compound; space group; system; method; remark; result; experiment
ordered Ta0.8Nb0.2C; R-3m, No. 166; C-site Si (site 2 of 3), 1 in 20; DFT-r2SCAN; -; density of states within about 0.4 eV of the Fermi energy 0.304 states/eV per atom; -
Hf3Se16Sn4Zr; -; isolated sheet; DFT-PBE; -; density of states within about 0.4 eV of the Fermi energy 0.205 states/eV per atom; -
rhombohedral molybdenum disulfide; -; -; r²SCAN+D3(BJ); -; atomic volume 18 Å^3/atom; volume 17.73 Å³/atom (diffraction)
CdZn3S2Se2; Cmm2; -; DFT-PBEsol; doubtful; static dielectric constant ε0 10; -
Pt2SSe3; P2/m; sheet, 1 layer; rev-vdW-DF2; -; electron affinity χ 4.6 eV; -
ordered Ga0.5Al0.5P(11-20) surface; P3m1, No. 156; 7.8 Å film; DFT-PBE; -; "average distance from each atom to its closest neighbor 2.340 Å; distance between the top and bottom atomic planes of the slab 6.191 Å; min. internuclear distance 2.314 Å"; -
Pb2Bi2Te5; P-3m1; neutral Pb interstitial, 36-atom cell, from the pure elements; rVV10; -; formation energy E_f 0.4 eV; -
Pd; Fm-3m; (111) surface, 18.2 Å film; DFT-PBE; -; density of states within about 0.2 eV of the Fermi energy 2.264 states/eV per atom; -
Al3As2Ga3P4; Cm, No. 8; -; DFT-PBE; doubtful: it includes the strain energy of another functional's geometry; enthalpy of mixing ΔH_mix from the Cm end members AlGaAs2 and AlGaP2 2.387 meV atom⁻¹; -
ordered Sn0.25Si0.25Ge0.5; R3m, No. 160; neutral Sn-on-Si antisite (site 2 of 2), 32-atom cell; DFT-PBE; -; density of states within about 0.4 eV of the Fermi energy 0.081 states/eV per atom; -
CGeSn2; P-4m2, No. 115; -; DFT-PBE; -; density of states within about 0.4 eV of the Fermi energy 0.152 states/eV per atom; -
silica (SiO2); -; thin (001)-oriented layer, about 8 Å thick, with Sn for the outermost Si; DFT-PBE; -; electron work function 4.6 eV; -